Computed values

Crystal; Space group; System; Method; Remark; Work function φ [eV]; measured
cobalt disilicide; Fm-3m; (1 0 0) facet, outer planes as cut: Si2/Co/Si2/Co at depths of 0.0/1.3/2.7/4.0 Å; RPBE//rev-vdW-DF2; not checked against measurements; 4.68; CoSi2 (Fm-3m): work function 4.55 eV (polycrystal)
Si; Fd-3m; (311) surface, 18.0 Å slab, relaxed in the 1×1 cell, cut between atomic planes 0.41 Å apart; r²SCAN; -; 4.28; Si (phase not stated): work function 4.85 eV (clean surface in vacuum)
tantalum metal; Im-3m; (5 4 -1) free surface, unreconstructed, vicinal to (110); RPBE on rescaled PBEsol geometries; not checked against measurements; 4.25; -
(111) surface of TiN with a full NH overlayer where the next nitrogen layer would lie; -; -; r²SCAN on r²SCAN+rVV10 geometries; an idealized termination; 2.43; -
Au(100) single-crystal surface; -; -; r²SCAN+rVV10; -; 5.12; -
iridium monosilicide; Pnma; (2 0 1) facet, outer planes as cut: Si/Si/Ir/IrSi at depths of 0.0/0.4/0.7/0.9 Å, axes: 5.6 × 3.3 × 6.3 Å; optB88-vdW//rev-vdW-DF2; not checked against measurements; 4.93; IrSi (Pnma): work function 5.08 eV (photoemission in UHV)
dinickel silicide; Pnma; (1 0 2) facet, outer planes as cut: Ni/Ni/Si/Si at depths of 0.0/0.5/0.7/0.8 Å, axes: 5.0 × 3.7 × 7.0 Å; optB88-vdW//rev-vdW-DF2; not checked against measurements; 4.89; Ni2Si (Pnma): work function 4.94 eV
MoSi2; I4/mmm; (102) surface, outer planes as cut: Si/Mo/Si/Si at depths of 0.0/0.4/0.9/1.2 Å, axes: 3.2 × 3.2 × 7.9 Å; optB88-vdW//rev-vdW-DF2; not checked against measurements; 4.90; MoSi2 (I4/mmm): work function 4.73 eV